DFT results

Calculations on the (01-12) surface of BaCa2MnPHF4 (space group R-3m) with r²SCAN yield a specific surface energy of 0.57 J/m^2.
With r²SCAN, we obtain for the (1 0 1) face of YCo (space group I4$_{1}$/amd) a specific surface energy of 1.48 J/m^2.
Calculations on AgTaSb$_{2}$S$_{6}$ (space group P2$_{1}$) with r2SCAN+rVV10 yield a volume per atom of 22.8 Å³/atom.
With r²SCAN, we obtain for Cu5NbO4 (space group P1) a heat of formation of -1.16 eV per atom.
With r2SCAN+U, we obtain for MnPtO$_{3}$ (space group R3c) a weak ferromagnetic magnetization μ_0M of 10.2 mT.
In experiments on TiCo3 (Pm-3m), the volume is 11.38 Å³/atom (diffraction). Calculations on TiCo$_{3}$ (space group I4/mmm) with r²SCAN yield a volume per atom of 11.8 Å³/atom.
With r2SCAN+rVV10, we obtain for Zr$_{6}$CO$_{8}$Se$_{2}$ (space group P-3m1) a B$_{0}$ of 99 GPa.
With r²SCAN, we obtain for Ru$_{3}$Ge (space group P2$_{1}$/m) a ρ$_{calc}$ of 11.44 g/cm³, an energy relative to competing phases of 52 meV/atom, a cohesive energy per atom of 5.78 eV per atom and an electronic density of states at the Fermi level N(E$_{F}$) of 0.52 per eV per atom.
Calculations on CaTh2Sc (space group P21/m) with r²SCAN yield a net magnetization of 0.06 μB per atom.
Calculations on Fr$_{4}$SnTe$_{4}$ (space group P-43m) with r2SCAN+rVV10 yield a shear elastic modulus of 5 GPa and a Young's modulus E of 13 GPa.
Calculations on Cu2CoSe3 (space group P321) with r2SCAN+rVV10 yield a ρ$_{calc}$ of 6.72 g/cm³, an energy relative to competing phases of 57 meV/atom, a cohesive energy per atom of 3.80 eV per atom and an electronic density of states at the Fermi level N(E$_{F}$) of 0.42 per eV per atom.
With HSE, we obtain for Y2TiO2N2 (space group R3m) a calculated bandgap energy of 1.78 eV.
Calculations on LiCrHB2O6 (space group C2/c) with r2SCAN+U yield a net magnetization of 0.18 μB per atom.
Measurements on TiO2 (I41/amd) find a bulk modulus of 179 GPa (anatase, K' refined as 4.5, high-pressure X-ray diffraction). With r²SCAN, we obtain for anatase TiO$_{2}$ (space group I4$_{1}$/amd) a B$_{0}$ of 199 GPa.
With r2SCAN+rVV10, we obtain for Ge5Te3 (space group C2/m) a ρ$_{calc}$ of 5.30 g/cm³, an energy relative to competing phases of 45 meV/atom, a cohesive energy per atom of 3.48 eV per atom and an electronic density of states at the Fermi level N(E$_{F}$) of 0.04 per eV per atom.
Calculations on Mn$_{2}$ZnSi$_{3}$ (space group Amm2) with r²SCAN yield a B$_{0}$ of 205 GPa.
Calculations on Mo5N6 (space group P6322) with r2SCAN+rVV10 yield a heat of formation of -0.67 eV per atom.
Calculations on Ga$_{2}$MoO$_{5}$ (space group P-1) with r²SCAN yield a ρ$_{calc}$ of 5.98 g/cm³ and a cohesive energy per atom of 5.18 eV per atom.
Calculations on AuAl$_{5}$Si$_{4}$ (space group P-4m2) with r²SCAN yield a net magnetization of 0.00 μB per atom.
With r2SCAN+U, we obtain for NiGaO$_{3}$ (space group P2$_{1}$/m) a ρ$_{calc}$ of 5.47 g/cm³ and an energy relative to competing phases of 37 meV/atom.
With r2SCAN+rVV10, we obtain for Sc3Ni5Cu7Cd3 (space group Amm2) a volume per atom of 14.6 Å³/atom.
With r²SCAN, we obtain for TiGe$_{3}$ (space group P2$_{1}$/m) a volume per atom of 19.2 Å³/atom.
In the lab, Ca3N2 (Ia-3) shows a formation enthalpy of -436 kJ/mol (298 K). With r2SCANh, we obtain for cubic Ca$_{3}$N$_{2}$ a heat of formation of -0.93 eV per atom.
Calculations on Y$_{3}$MgSn$_{2}$ (space group P-4m2) with r²SCAN yield a heat of formation of -0.67 eV per atom.